Compound & Space group & Case & Functional & Remark & Result & measured \\
\hline
C11H15AgCl2N2O2 & P1, No. 1 & - & GW (G0W0@r2SCAN) & - & calculated electronic band gap 2.74 eV & - \\
β-SnS & - & +1.6% axial strain in the [010] direction & HSEsol & - & median energy of optical excitations 3.062 eV & - \\
CaIrO3 & P6322, No. 182 & pressurized to 6 GPa & r²SCAN & - & volume strain εV -4.736 % & - \\
BaGe7P12 & R-3, No. 148 & -1% biaxial strain parallel to (0001) & r²SCAN & - & perpendicular strain ε⊥ along the (0001) normal 0.475 % & - \\
WIr2Co & Cmcm, No. 63 & - & MACE-MPA-0 (machine-learned potential) & - & K0 366 GPa & - \\
LaYTa2O8 & P2 & +2.4% shear strain between [010] and [001] & BLYP & - & calculated electronic band gap 3.98 eV & - \\
Mo4VN4 & I4/m, No. 87 & - & PET-OMat-S (machine-learned potential) & - & formation energy -0.47 eV/atom & - \\
LiReO4 & I41cd & - & PBE0 & without LO-TO splitting & highest optical phonon frequency at Γ 1055 1/cm & - \\
dhcp Co & - & ferromagnetic configuration & LDA & - & net magnetic moment μ 1.55 Bohr magnetons per atom & Co (phase not stated): saturation moment per atom 1.72 μB (at absolute zero) \\
Co7Ag & Fm-3m, No. 225 & - & HSE06 & - & calculated electronic band gap 0.00 eV & - \\
CrP2Se6 & R3, No. 146 & -1.5% biaxial strain parallel to (0001) & r2SCAN+rVV10 & - & density of states within about 0.2 eV of the Fermi energy 0.469 states/eV per atom; spin polarization around the Fermi energy 81.78 %; maximum atom-resolved spin moment 2.948 μ_B; E(ε) − E(0) 3.294 meV atom⁻¹; average in-plane normal stress (+ tensile, − compressive) -1.480 GPa & - \\
SbGaS3 & R3m, No. 160 & - & N12 & - & reciprocal of the direction-averaged inverse hole effective mass 0.795 m_e & - \\
In3P2Sb & I4/mmm, No. 139 & pressurized to 1 GPa & r²SCAN & - & density of states within about 0.2 eV of the Fermi energy 0.483 states/eV per atom & - \\
RhPd8 & I4/mmm, No. 139 & - & PBEsol & - & volume per atom 14.4 A^3/atom & - \\
La2PdCdSb2O2 & P-4m2, No. 115 & - & r²SCAN & - & crystallographic density Dx 7.244 g/cc; mean nearest-neighbour distance 2.604 Å; lattice parameter along the a axis 4.159 Å; c 10.23 Å; average distance from the Cd site to its 8 nearest neighbors 2.878 Å & - \\
RaMnTeO6 & P312, No. 149 & pressurized to 6 GPa & HSE06 & - & calculated electronic band gap 3.96 eV & - \\
BaMg2Ni3 & P4/mmm, No. 123 & - & PBEsol & without LO-TO splitting & highest optical phonon frequency at Γ 317 1/cm & - \\
Hf3VCo4 & P4/mmm, No. 123 & - & SevenNet-l3i5 (machine-learned potential) & - & volume per atom 14.8 A^3/atom & - \\
TaSi6CGe6 & R3m, No. 160 & - & r²SCAN & - & calculated electronic band gap 0.00 eV & - \\
Pb6Zn4Se2TeS7 & Pm & - & PBEsol & - & formation energy -0.51 eV/atom & - \\
C3H5N3O8 & Cmc21 & -1.5% biaxial strain in the (001) plane & HSE06+D3(BJ) & - & electron effective mass m* 5.74 m_e & - \\
Cd3HgZn4S8 & R3m, No. 160 & - & Stillinger-Weber (force field) & - & Hill shear modulus 35.21 GPa; Young's modulus (Voigt–Reuss–Hill average) 92.20 GPa; C11 136.7 GPa; C12 55.14 GPa; C13 52.29 GPa; C33 132.3 GPa & - \\
open-framework Si (Si24) & - & applied [010]–[100] shear of +2.25% & r²SCAN & - & calculated Eg (direct) 0.769 eV & unstrained Si (Cmcm): smallest direct gap 1.39 eV (powder, optical absorption edge) \\
Ca4Ti3O10 & I4/mmm, No. 139 & pressurized to 5 GPa & MACE-MPA-0 (machine-learned potential) & - & volume per atom 11.8 A^3/atom & - \\
LaTlS2 & P2/m, No. 10 & ordered P2/m structure with 67% unlike-atom pairs & r²SCAN & - & calculated electronic band gap 0.00 eV & - \\
bromoform (CHBr3) & P63, No. 173 & pressurized to 3 GPa & LDA & - & calculated electronic band gap 3.23 eV & - \\
CdSr2O3 & C2/m, No. 12 & - & PBEsol & - & ⟨ε∞⟩ 4.568; n_avg (long-wavelength limit, mean over directions) 2.137 & - \\
V2RhS4Se2 & P3m1, No. 156 & - & PBEsol+DMFT & - & calculated electronic band gap 0.00 eV & - \\
NbS2 & C2/m & - & optB88-vdW & doubtful: it includes the strain energy of another functional's geometry & formation energy -1.31 eV/atom & NbS2 (phase not stated): formation enthalpy -356 kJ/mol (298.15 K) \\
LaMn2 & Fd-3m, No. 227 & - & HSE06 & not the ground state & density of states within about 0.2 eV of the Fermi energy 0.907 states/eV per atom; spin polarization around the Fermi energy -7.70 %; maximum atom-resolved spin moment 4.605 μ_B & - \\
Fr4NaAg3S4 & C2/m, No. 12 & pressurized to 4 GPa & r²SCAN & - & volume per atom 30.2 A^3/atom & - \\
Al5NAs2Sb2 & Cm & - & MS-B86bl & - & calculated electronic band gap 0.00 eV & - \\